formula, symmetry, case, method, remark, theoretical electronic band gap [eV], experimental value
discandium carbide, No. 164, "(0001) biaxial strain, ε∥ = -2.25%, ε⊥ = 0", HSEsol, -, 0.00, -
Zr8OsRu, P-1, -0.8% uniaxial strain along [001], HISS, -, 0.00, -
CdSn4Se5, I4/m, -1.5% biaxial strain in the (001) plane, hybrid DFT (HSE06), -, 0.24, -
Sn2Si4GeC, Pm, at 6 GPa, hybrid DFT (HSE06), -, 0.00, -
trigonal barium silicide, No. 164, (11-20) plane strained biaxially by -1.5%, hybrid DFT (HSE06), -, 0.00, "unstrained BaSi2 (orthorhombic BaSi2 type, Pnma): band gap = 1.3 eV (300 K, indirect)"
Ni2SSe2, No. 166, -, hybrid DFT (HSE06), -, 0.00, -
Li2InBiCl6, R-3, -, hybrid DFT (HSE06), -, 3.80, -
Ag2FeCuBi2O8, No. 81, -, AM05, -, 0.00, -
AgCuBi, No. 139, -2.4% [100] uniaxial strain, DFT (LDA), -, 0.00, -
D022 niobium trialuminide, -, sheared by +1.5% between the [100] and [001] axes, HISS, -, 0.00, "unstrained NbAl3 (phase not stated): band gap = 0 eV (metallic, no gap)"
CoSnF6, No. 87, ferromagnetic (101) sheets with alternating magnetization, GW (G₀W₀@HSE06), "doubtful: the cells may differ in a second way, such as a distortion that only some of them made, so their differences needn't come from the stated change", 5.60, -
Cs5AuO2Se, No. 123, -, DFT (PBEsol), -, 1.26, -
AgPd2Zn, No. 123, starting from the P4/mmm structure, hybrid DFT (HSE06), -, 0.00, -
CdSnZn2O4, Imm2, -, HSE06+D3(BJ), -, 1.44, -
SnGeSi3, No. 44, -, vdW-DF2, -, 0.57, -
Mg4YSe5, No. 139, -, DFT (PBEsol), -, 0.00, -
TaNbW6, No. 123, (001) plane strained biaxially by +3%, PBEsol+DMFT, -, 0.00, -
PtNiSi2, Pm, +1.6% biaxial strain in the (001) plane, DFT (PBEsol), -, 0.00, -
Mo2O2ICl7, No. 1, at 0.5 GPa, M06-SX, -, 1.49, -
Ta4IrAg3Al4, No. 38, at 10 GPa, DFT (r2SCAN), -, 0.00, -
AgHg2LaBi2, P-3m1, -, TASK, -, 0.00, -
HfSiO4, I41/amd, +1% biaxial strain in the (001) plane, RS-DDH, -, 7.94, unstrained HfSiO4 (amorphous): band gap = 6.0 eV
Hf4ZrSe10, -, "two-dimensional crystal, biaxially strained in plane by +3%", hybrid DFT (HSE06), -, 1.73, -
MgMnSn2O6, No. 146, -, PBEsol+DMFT, -, 2.82, -
ScNbO4, P-4m2, -, B1WC, -, 3.18, "ScNbO4 (monoclinic wolframite-type, P2/c): band gap = 4.8 eV (powder, UV-vis diffuse reflectance)"
Ag2CuS2, No. 14, at 16 GPa, hybrid DFT (HSE06), -, 0.00, -
Sc4BiSe3, No. 69, -, DFT (r2SCAN), -, 0.00, -
Ge4P5N3, R3, on the lattice of Sn4P5N3, hybrid DFT (HSE06), -, 0.00, -
KYSe2, No. 166, -, evGW0@r2SCAN, -, 3.58, -
In3Al4AsBi6, No. 160, -, hybrid DFT (HSE06), -, 0.00, -
MgPbSn2Te4, No. 10, -, GW (G₀W₀@r2SCAN), -, 0.39, -
CaMnSb2, No. 129, (001) plane strained biaxially by +1.5%, hybrid DFT (HSE06), -, 0.00, -